Computed values

Compound; Space group; Case; Theory; Remark; Result; expt.
hcp tin; -; under 1.5 GPa pressure; SevenNet-0 (machine-learned potential); -; lowest optical-branch frequency at the BZ center (negative for an imaginary mode) 33.08 1/cm; -
intermetallic TiMoCo4; F-43m, no. 216; -; EAM (force field); without LO-TO splitting; highest optical phonon frequency at Γ 416 1/cm; -
elpasolite CLYC; -; -; PBE; -; "lattice parameter a 10.61 Å; volumetric mass density 3.191 g/cm³; average nearest-neighbor distance 2.869 Å; minimum first-shell distance around Cl 2.646 Å; longest Cl–neighbour distance in the first coordination sphere 2.660 Å"; a = 10.479 Å (elpasolite (cubic K2NaAlF6 type), powder X-ray diffraction), density = 3.31 g/cm³
copper(II) sulfide; P42/mmc, no. 131; under uniaxial strain of +1.5% in the [110] direction; r2SCAN+D4; -; volume per atom 17.6 Å³ per atom; unstrained CuS (P63/mmc): volume = 16.96 Å³/atom (295 K, diffraction)
PbP (lead phosphide); -; two-dimensional crystal; PBEsol; -; "average nearest-neighbor distance 2.629 Å; thickness between the outermost atoms 5.891 Å; lattice parameter a 4.033 Å; b-axis length 24.10 Å; mean Pb-site bond distance (CN = 4) 2.727 Å"; -
TaWC2; P-6m2; -; PET-OMat-S (machine-learned potential); -; formation energy per atom -0.18 eV per atom; -
Al2B3Sb5; I-4m2, no. 119; -; PBE; -; volume per atom 22.8 Å³ per atom; -
aluminum tantalate; Cmmm, no. 65; -; WC; -; directional harmonic mean hole mass ⟨1/m_h*⟩⁻¹ 1.619 m₀; -